Calculated properties

Formula & Space group & System & Method & Result & lab value \\
\hline
CCa3S & Pm-3m & - & LDA & lowest optical phonon frequency at Γ (imaginary shown as negative) -107.0 cm⁻¹ & - \\
HfZrN2 & P-6m2 & - & PET-OMat-S (machine-learned potential) & bulk elastic modulus 236 GPa & - \\
selenious anhydride (SeO2) & Pmc21 & +2% (001) biaxial strain & PET-OMAD-S+D3(BJ) (machine-learned potential) & atomic volume 13.8 Å³ per atom & unstrained SeO2 (P42/mbc): volume = 14.58 Å³/atom (139 K, diffraction) \\
beta-cristobalite silicon(IV) oxide & I-42d & -0.5% (001) biaxial strain & BKS (force field) & atomic volume 16.8 Å³ per atom & unstrained SiO2 (P3221): volume = 12.58 Å³/atom (298 K, diffraction) \\